Simulation summary

[HISS] Ta3Ru intermetallic in P4/mmm: volume = 16.7 Å³/atom
[PET-OMat-S+D3(BJ) (machine-learned potential)] yttrium tantalate (YTaO4) in C2/m: shear modulus (Hill average) = 37.97 GPa, Young's modulus (Hill average) = 105.2 GPa, Poisson's ratio (Hill average) = 0.385, longitudinal speed of sound in a polycrystal = 5.803 km/s, transverse speed of sound in a polycrystal = 2.510 km/s, elastic Debye temperature = 339.8 K; vs experiment: YTaO4 (P2/c): Young's modulus = 182 GPa (film, nanoindentation)
[PET-OMat-S (machine-learned potential)] scandium rhodium hydride (ScRhH6) in R-3m (remark: without LO-TO splitting): top optical phonon = 1995 cm-1
[evGW+BSE] silyl bromide (SiH3Br) in Cmc2_1, 2 GPa: binding energy of the lowest direct exciton = 1.015 eV, energy of the lowest bright exciton = 7.132 eV, refractive index at 589 nm with excitons = 1.786
[HSE06] HfTaPd10 in C2/m: volume = 15.4 Å³/atom
[r2SCAN] TiPt2Ga intermetallic in P6_3/mmc (remark: without LO-TO splitting): top optical phonon = 242 cm-1
[r2SCAN-L] InAlAsSb in Pmm2, 2 GPa: volume = 27.8 Å³/atom
[SevenNet-0 (machine-learned potential)] Sc2IrNi3 intermetallic in R-3m: lowest optical phonon at the zone centre (negative if imaginary) = 42.85 cm⁻¹
[PBEsol] Cu2CdGeS2Te2 in Fmm2: lowest optical phonon at the zone centre (negative if imaginary) = 42.55 cm⁻¹
[HSE06] CrB-type YGe: density of states within about 0.4 eV of the Fermi level = 0.399 states/eV per atom
[PBEsol] HfTa3CN3 in Pm-3m: Poisson's ratio (Hill average) = 0.281, longitudinal speed of sound in a polycrystal = 6.160 km/s, transverse speed of sound in a polycrystal = 3.398 km/s, elastic Debye temperature = 510.1 K
[HSE06] scheelite-type barium tungstate, -3% biaxial strain parallel to (001): computed smallest direct gap = 6.473 eV
[vdW-DF3-opt1] HfWN2 in P-6m2 (remark: doubtful: it includes the strain energy of another functional's geometry): energy of formation = -1.00 eV/atom
[SCAN+rVV10] tin arsenide (SnAs) in C2/m: volume = 27.7 Å³/atom
[PBEsol] CaAlIn5 intermetallic in P4/mmm: lowest optical phonon at the zone centre (negative if imaginary) = 48.84 cm⁻¹, resistivity from phonons at 300 K (in the basal plane) = 15.14 μΩ cm, resistivity from phonons at 300 K (along c) = 14.94 μΩ cm, electron-phonon coupling constant λ = 0.592, electrons' mean free path at 300 K = 8.589 nm
[rVV10] NbTiS3Te in P3m1: elastic constant C33 = 55.38 GPa, elastic constant C44 = 8.39 GPa, Poisson's ratio (Hill average) = 0.327
[LDA] Sn3Ge2S10 in P-3m1, -1.6% biaxial strain parallel to (0001): energy relative to the unstrained cell = 5.634 meV/atom, mean in-plane stress, positive in tension = -2.791 GPa
[LDA] ReFe2In in Fm-3m: density of states within about 0.2 eV of the Fermi level = 1.138 states/eV per atom, mean Fermi velocity = 1.968 10⁵ m/s, spin polarisation near the Fermi level = 59.10 %, shear modulus (Hill average) = 36.09 GPa, Young's modulus (Hill average) = 103.4 GPa, elastic constant C11 = 268.5 GPa
[r2SCAN] HfAu intermetallic in P4/nmm, with the lattice vectors of TaAu (remark: without LO-TO splitting): top optical phonon = 177 cm-1
[GFN1-xTB (tight binding)] alpha-tin, +1% equibiaxial strain in (110), other strain components zero: lowest optical phonon at the zone centre (negative if imaginary) = 208.3 cm⁻¹
[r2SCAN] ScZr2Zn6 intermetallic in P6/mmm: energy of formation = -0.37 eV/atom
[PBEsol] Co4Pt intermetallic in I4/m: density of states within about 0.4 eV of the Fermi level = 1.150 states/eV per atom, spin polarisation near the Fermi level = -54.17 %, largest spin moment on one atom = 1.705 μB
[PBEsol] potassium cadmium telluride (K2CdTe2) in Ibam: static permittivity = 9.6
[PBEsol] cesium potassium platinum selenide (CsKPt3Se4) in Fmm2 (remark: doubtful): mean electron mass = 0.72 m_e